Q: What does r2SCAN+U give for the (11-1) facet of Sr2NbMoO6 (C2/m, monoclinic) (top layer O, then NbMoO2, from the bulk band edges)?
A: The ionization potential is 4.02 eV.

Task: estimate the HSE06 hybrid DFT result for a random solid solution of Cu2ZnSn0.5Ge0.5S4 (I-4, tetragonal).
Answer: calculated band gap 1.56 eV
Experiment gives undoped Cu2ZnSn0.5Ge0.5S4 (alloy, I-4) a band gap of 1.94 eV (UV-vis diffuse reflectance).

Task: estimate the r2SCAN with HSE06 band edges result for a K-for-Ba substitution in BaAs2O6 (C2/c, monoclinic) (remark: further charges may be stable).
Answer: emission width at 300 K (electron capture at charge 0) 0.78 eV

Task: estimate the HSE06 hybrid DFT result for the (100) facet of zinc blende Ge0.5Si0.5 (top layer Ge, then Si, from the bulk band edges).
Answer: electron affinity 3.93 eV

Q: What does r2SCAN with HSE06 band edges give for a N-for-O substitution in 3R-AgScO2?
A: The unpaired electrons (charge +1) is 2, the unpaired electrons (charge 0) is 1 and the unpaired electrons (charge -1) is 0.00.

Task: estimate the r2SCAN meta-GGA result for the (001) facet of LaIr2B2C (I4/mmm, tetragonal) (top layer B, then 2 Ir and, on the other side, top layer LaC, then B).
Answer: mean surface energy 1.74 J/m² and mean tensile surface stress averaged over directions 1.4 N/m

Task: estimate the r2SCAN meta-GGA result for the (110) facet of ordered Hf0.2Zr0.8C (I4/mmm, tetragonal) (top layer HfZr4C5, then HfZr4C5).
Answer: outer atoms move out from slab middle (Hf) -0.13 Å, outer atoms move out from slab middle (Zr) -0.07 Å and outer atoms move out from slab middle (C) -0.02 Å

Q: What does r2SCAN+rVV10 give for a neutral Sb monovacancy in InSb2Te4 (R-3m, rhombohedral) (Sb-rich)?
A: The defect formation energy is 0.15 eV.

Q: What does r2SCAN with HSE06 band edges give for a Mo-for-Nb substitution in R-niobium pentoxide (C2/m, monoclinic) (remark: further charges may be stable)?
A: The emission width at 300 K (hole capture at charge 0) is 0.65 eV.

Task: estimate the r2SCAN+rVV10 with HSE06 band edges result for an As-for-Si substitution in silicon diselenide (SiSe2) (P2_1/c, monoclinic) (site 4e at 0.34 0.15 0.72).
Answer: unpaired electrons (charge +1) 0.00, unpaired electrons (charge 0) 1 and unpaired electrons (charge -1) 0.00

Q: What does r2SCAN meta-GGA give for the (100) surface of Fe2CuGe2 (Pmma) (ending in half a plane of FeCu over FeGe2)?
A: The outer atoms move out from slab middle (Fe) is -0.13 Å and the outer atoms move out from slab middle (Cu) is -0.20 Å.

Task: estimate the r2SCAN+rVV10 with HSE06 band edges result for a Ga monovacancy in ordered Ga0.75Al0.25Sb (P-43m, cubic) (in the growth that favours it most) (remark: further charges may be stable).
Answer: formation energy with Fermi level at valence band top (charge +1) 2.66 eV, formation energy with Fermi level at valence band top (charge -1) 2.65 eV, formation energy with Fermi level at valence band top (charge -2) 2.96 eV and formation energy with Fermi level at valence band top (charge -3) 3.44 eV

Task: estimate the r2SCAN+rVV10 result for the (102) facet of CdIn2SiAs4 (I-42m, tetragonal) (top layer As, then CdIn2SiAs2).
Answer: surface energy 0.74 J/m²

Task: estimate the HSE06 hybrid DFT result for a N monovacancy in ordered In0.5Al0.5N (Pna2_1, orthorhombic) (site 4a at 0.1 0.15 0.41) (remark: further charges may be stable).
Answer: transition level above valence band (+3/+1) 0.64 eV, transition level below conduction band (+3/+1) 2.14 eV, transition level above valence band (+1/0) 2.75 eV and transition level below conduction band (+1/0) 0.03 eV

Task: estimate the r2SCAN meta-GGA result for the (100) facet of ZrTi4N (C2/c, monoclinic) (top layer a half layer of Zr, then Ti).
Answer: surface energy 2.12 J/m²

Task: estimate the HSE06 hybrid DFT result for ScH2Br (R-3m, rhombohedral).
Answer: calculated layer band gap 0.98 eV

Q: What does HSE06 hybrid DFT give for a Ga interstitial adjacent to a Mg-for-Ga substitution in wurtzite gallium nitride (P6_3mc, hexagonal) (remark: Mg_Ga–Ga_i(+2) has rearranged away from the named sites)?
A: The net spin moment (charge +2) is 0 μB.

Q: What does r2SCAN meta-GGA give for diffusion of interstitial Zr in hafnium oxide (HfO2) (Pca2_1, orthorhombic) (polar orthorhombic, +4 charge state) (remark: r2SCAN's barrier changed by +0.48 eV from the smaller supercell to the larger, so it may not be converged in the cell's size)?
A: The migration barrier (along [0 0 1]) is 2.69 eV, the upper bound on the migration barrier (within the (0 1 0) plane) is 3.06 eV and the upper bound on the migration barrier (in all three dimensions) is 3.15 eV.

Q: What does r2SCAN meta-GGA give for the (011) facet of ordered Ba0.5Sr0.5Ag (Amm2, orthorhombic) (top layer a half layer of Sr, then Ba and, on the other side, top layer a half layer of Sr, then Ag)?
A: The mean surface energy is 0.57 J/m² and the mean tensile surface stress averaged over directions is 0.3 N/m.

Q: What does r2SCAN meta-GGA give for the (10-11) facet of Ba4Al5 (P6_3/mmc, hexagonal) (top layer Ba, then 3 Al)?
A: The work function is 2.54 eV.

Q: What does r2SCAN with HSE06 band edges give for H at an interstitial site in KHfS2F (P2_1/m, monoclinic) (in the growth that favours it most)?
A: The formation energy with Fermi level at valence band top (charge +1) is -0.51 eV and the formation energy with Fermi level at valence band top (charge -1) is 4.34 eV.

Task: estimate the HSE06 hybrid DFT result for Sn vacancy in BaZnSnS4 (Fdd2) (site 16b at 0.07 0.38 0.29) (remark: further charges may be stable).
Answer: transition level above valence band (+2/0) 1.20 eV, transition level below conduction band (+2/0) 2.22 eV, transition level above valence band (0/-2) 2.53 eV, transition level below conduction band (0/-2) 0.89 eV, transition level above valence band (-2/-4) 3.12 eV and transition level below conduction band (-2/-4) 0.29 eV

Task: estimate the r2SCAN+rVV10 with HSE06 band edges result for Al on the Cu site in copper(I) tetrabromoaluminate (CuAlBr4) (P-42c, tetragonal) (in equilibrium with the phases into which the crystal would decompose) (remark: further charges may be stable).
Answer: formation energy with Fermi level in mid gap 3.82 eV

Q: What does HSE06 hybrid DFT give for a K interstitial in potassium lanthanum sulfide (KLaS2) (R-3m, rhombohedral)?
A: The transition level above valence band (+1/0) is 3.42 eV and the transition level below conduction band (+1/0) is 0.07 eV.

Q: What does r2SCAN meta-GGA give for the (010) facet of silver indium sulfide (AgInS2) (Pna2_1, orthorhombic) (top layer AgInS2, then AgInS2)?
A: The outer atoms move out from slab middle (In) is -0.49 Å and the outer atoms move out from slab middle (Ag) is -0.63 Å.

Task: estimate the r2SCAN meta-GGA result for the (100) facet of HoPt2Si (Pnma, orthorhombic) (top layer Ho, then Si).
Answer: work function 2.92 eV

Task: estimate the r2SCAN with HSE06 band edges result for Ni on Ag's site in KAgO (I4/mmm).
Answer: zero phonon line (electron capture at charge +1) 1.88 eV, relaxation energy (electron capture at charge +1) 0.41 eV, mean phonon energy (electron capture at charge +1) 50 meV, lower bound on the Huang Rhys factor (electron capture at charge +1) 8.1, classical barrier to nonradiative capture (electron capture at charge +1) 1.33 eV and emission peak if radiative (electron capture at charge +1) 1.48 eV

Task: estimate the r2SCAN meta-GGA result for a dilute Cu impurity in diamond cubic tin (remark: it replaces Sn).
Answer: heat of solution from its element 1.26 eV, heat of solution at saturation 1.26 eV and change of volume -23.5 Å³ per solute atom

Q: What does DD-RSH-CAM give for a Mg-for-Al substitution in pseudobrookite-type aluminum titanate?
A: The transition level above valence band (0/-1) is 1.89 eV and the transition level below conduction band (0/-1) is 4.70 eV.

Q: What does r2SCAN meta-GGA give for the (0001) surface of NiRhF6 (R-3) (ending in half a plane of Ni over 3 F)?
A: The tensile surface stress averaged over directions is -1.3 N/m.

Task: estimate the HSE06 hybrid DFT result for a N-for-O substitution in hexagonal lanthanum oxide (remark: the host may rearrange around N_O(+2)).
Answer: metastable transition level above valence band (+2/+1) 2.08 eV and metastable transition level below conduction band (+2/+1) 3.22 eV

Task: estimate the HSE06 hybrid DFT result for an In monovacancy adjacent to an Al-for-Zn substitution in IGZO (InGaZnO4) (P2/m, monoclinic) (an ordered alloy) (remark: Al_Zn–v_In can rearrange into a lower defect; shallow levels aren't counted).
Answer: lowest stable charge -2 e